DFT results

tetragonal zinc indium selenide (space group I4̄) was studied in PBE (remark: doubtful), where its low-frequency dielectric constant equals 12.
Within PET-MAD-S 1.6 (machine-learned potential), orthorhombic hafnium silicate (space group Cmmm) (+2.4% (001) biaxial strain) is found to have an average volume per atom of 10 Å3/atom. Measurements on unstrained HfSiO4 (I41/amd) find a volume of 10.73 Å³/atom (diffraction).